Calculations on TiNbGe2 (Pmm2) with DFT (PBE) yield a volume of 16.7 Å³ per atom.
Calculations on monoclinic CaO₆V₂ (C2/m) with DFT (PBE) yield a volume of 15.7 Å³ per atom.
With DFT (PBE), we obtain for argutite (GeO₂) a volume of 9.9 Å³ per atom. Measurements on it find a volume of 9.20 Å³/atom (diffraction).
With GFN1-xTB (tight binding), we obtain for Pt (Im-3m) a volume of 17.2 Å³ per atom. Experiment gives Pt (Fm-3m) a volume of 15.09 Å³/atom (diffraction).
With MACE-MPA-0+D3(BJ) (machine-learned potential), we obtain for hexagonal ordered KHgP₀.₅Sb₀.₅ (P-6m2) a volume of 30.1 Å³ per atom.
With DFT (PBEsol), we obtain for monoclinic CoGe₄NiPd₂ (Pm) ((001) biaxial strain, ε = -0.5%) a volume of 14.3 Å³ per atom.
With DFT (PBEsol), we obtain for orthorhombic Mo₂NbW₃ (Amm2) (uniaxial strain ε = +1.5% along [010]) a volume of 15.9 Å³ per atom.
Calculations on rhombohedral ordered Ga₀.₅Al₀.₅P (R3m) ((11-20) biaxial strain, ε = -0.75%) with DFT-LDA yield a volume of 19.7 Å³ per atom.
Calculations on monoclinic ordered Ta₁.₅Nb₀.₅O₅ (Pm) with PET-OMAD-S+D3(BJ) (machine-learned potential) yield a volume of 13.7 Å³ per atom.
With PET-OMAD-S (machine-learned potential), we obtain for HfTaC2 (Cm) a volume of 11.5 Å³ per atom.
With DFT (PBEsol), we obtain for NaH (Fm-3m) a volume of 13.7 Å³ per atom. Measurements on it find a volume of 14.53 Å³/atom (diffraction).
Calculations on monoclinic ordered Mg₀.₅Zn₀.₅O (Cm) (ordered, space group Cm, 44% unlike pairs) with rigid-ion Morse (force field) yield a volume of 11.8 Å³ per atom.
With r2SCAN meta-GGA, we obtain for trigonal ordered Mg₀.₂₅Cd₀.₂₅Zn₀.₅S (P3m1) ((0001) biaxial strain, ε = -0.75%) a volume of 21.5 Å³ per atom.
Calculations on Cr3Si (Pm-3n) with DFT (PBEsol) yield a volume of 11.1 Å³ per atom. Experiment gives it a volume of 11.81 Å³/atom (diffraction).
With WC, we obtain for tetragonal AgLiSb₂Sn (P-4m2) a volume of 27.6 Å³ per atom.
Calculations on tetragonal N₃Ti₂Zr (I4/mmm) with DFT (PBEsol) yield a volume of 10.3 Å³ per atom.